DFT results

At the LDA level, TaTi2C2Si in P-3m1 shows a density of states within about 0.4 eV of the Fermi energy of 0.286 states/eV per atom.
According to PBEsol, a (10-10) surface slab of Sc3Pt2Ga3 (≈12-Å-thick layer, indices in the ordered crystal's lattice basis) has a workfunction of 3.72 eV.
According to PBEsol, a nitrogen-for-oxygen substitution in Li8PtO6 in R-3 (doped with 16.7% nitrogen) has a total spin magnetic moment of the cell of 1 μB and a largest local spin magnetic moment μ_spin of 0.489 μB.
According to r2SCAN, a (0 1 0)-oriented surface of SrAu2SnSe4 in I222 (11.8 Å thick layer) has an ionization energy of 5.57 eV.
According to PET-MAD-S 1.6 (machine-learned potential), a tellurium-for-antimony substitution (next to 4 Ga) in Ga5AlAs4Sb2 in P3m1 (1 of 8 replaced) has a substitution energy of -0.23 eV.
At the PBEsol level, a neutral Si vacancy in TiSi in Cmcm (24-atom cell) shows a density of states within about 0.4 eV of the Fermi energy of 0.600 states/eV per atom.
At the HSE03 level, the (100) surface of Cs2RhF4Cl2 in I4/mmm (10.4 Å film) shows a largest local spin magnetic moment μ_spin of 0.694 μB.
According to PBEsol+SOC, a neutral vacancy on the zirconium sublattice in double perovskite CaHe2ZrF6 (40-atom simulation cell) has a total spin magnetic moment of the cell of 3.999 μB and a largest absolute orbital contribution to an atom's magnetic moment of 0.049 μB.
According to TASK, the (110) surface of TiPdCuIn in F-43m (6.7 Å film) has a density of states within about 0.2 eV of the Fermi energy of 0.780 states/eV per atom.
At the BLYP level, La substituting for Ba in BaCa2Au2 in Cmc21 (1 in 6) shows a density of states within about 0.4 eV of the Fermi energy of 0.721 states/eV per atom.
According to HSE06, a (11-20)-oriented surface of BaCu2Se2 in P-3m1 (10.4 Å thick layer) has a computed smallest direct gap of 1.813 eV. As measured, bulk BaCu2Se2 (Pnma) has a band gap of 1.8 eV (powder, 295 K, diffuse reflectance).
At the r2SCAN level, LaInO in P4/nmm shows a cell parameter a of 4.085 Å, a cell length c of 8.570 Å, a density of 6.265 g cm⁻³, an average nearest-neighbor distance of 2.635 Å and a mean interatomic distance between indium and its 4 nearest neighbouring atoms of 3.171 Å.
According to PBEsol, the (11-20) surface of Ba2TlPCl2 in P-6m2 (6.7 Å film) has a computed band gap of 0.20 eV.
At the AK13 level, a germanium-for-bismuth substitution in Zn2BiVO6 in P-1 (1 of 4 replaced) shows a total spin magnetic moment of the cell of 1 μB and a largest local spin magnetic moment μ_spin of 0.442 μB.
According to WC, a neutral vacancy on the manganese sublattice in Ag2MnGeS4 in I-4 (32-atom cell, chemical potentials of the pure elements) (remark: doubtful: it includes the strain energy of another functional's geometry) has a formation enthalpy of 2.37 eV.
According to optB88-vdW, LiUN2 in I41/amd has a density of states within about 0.4 eV of the Fermi energy of 0.911 states/eV per atom, a spin polarization P close to the Fermi level of 65.75 % and a largest local spin magnetic moment μ_spin of 1.023 μB.
At the r2SCAN level, V2WTa2C5 in R3m shows a cell parameter a of 3.068 Å and a cell length c of 37.31 Å.
According to MACE-MPA-0 (machine-learned potential), Cl substituting for Se (site 2 of 3) in MgCd7Se6Te2 in C2 (1 in 18) has a substitution energy of -0.17 eV.
At the LDA (VWN) level, a neutral vacancy on the platinum sublattice in Ru3PtGa4 in R-3m (32-atom simulation cell) shows a density of states within about 0.4 eV of the Fermi energy of 0.473 states/eV per atom.
At the mTASK level, Ge2Si13C in Cm shows a density of states within about 0.4 eV of the Fermi energy of 0.017 states/eV per atom.
At the PBEsol level, RaAg2SiS4 in I222 shows a volume of 23.1 Å^3/atom.
At the SOGGA level, a neutral vacancy on the arsenic sublattice (site 3 of 5) in InAl7P3As5 in Cm (48-atom simulation cell) shows a total spin magnetic moment of the cell of 0.998 μB and a largest local spin magnetic moment μ_spin of 0.047 μB.
At the LDA level, a neutral vacancy on the ruthenium sublattice (next to 4 Al and 4 Ti) in Ti2TaRu6Al3 in P-3m1 (36-atom cell, chemical potentials of the pure elements) (remark: doubtful: it includes the strain energy of another functional's geometry) shows a formation enthalpy of 2.58 eV.
At the MACE-MPA-0 (machine-learned potential) level, Hg substituting for In (site 1 of 2) in MgIn2Se4 in I-4 (1 in 10) shows a substitution energy of 1.41 eV.
At the RPA@r2SCAN level, Mg2Ir2Li3Zn in C222 (remark: doubtful: the cell and its end members may not have kept one structure) shows a ΔH_mix relative to MgIrZn2 (I4/mmm) and MgIrLi2 (I4/mmm) of -22.14 meV atom⁻¹.
At the PET-MAD-S 1.6 (machine-learned potential) level, Ba2Sr2Au4As3P in C2 shows a compression modulus of 60 GPa.
According to SCAN+rVV10, Mg substituting for Sc in C14 Laves phase ScTc2 in P63/mmc (1 in 12) has a density of states within about 0.4 eV of the Fermi energy of 0.790 states/eV per atom.
At the rev-vdW-DF2 level, ScSb3Se4TeS in Pm shows an enthalpy of formation of -0.61 eV/atom.
At the MACE-MPA-0 (machine-learned potential) level, Ag3AuHg4S4 in P-1 shows a volume of 26.3 Å^3/atom.
At the HSE06 level, a (0 1 0)-oriented surface of ZrMoN2 in Pnma (7.6 Å thick layer) (remark: doubtful: it includes the strain energy of another functional's geometry) shows a surface energy γ of 2.43 J m-2.
According to r2SCAN+D3(BJ)-ATM, a neutral vacancy on the hafnium sublattice (next to 3 C and 1 N) in Hf2CN in R3m (28-atom simulation cell) has a density of states within about 0.4 eV of the Fermi energy of 0.220 states/eV per atom.
At the r2SCAN level, ZrIrAs in P31m shows a cell parameter a of 6.604 Å and a cell length c of 3.982 Å.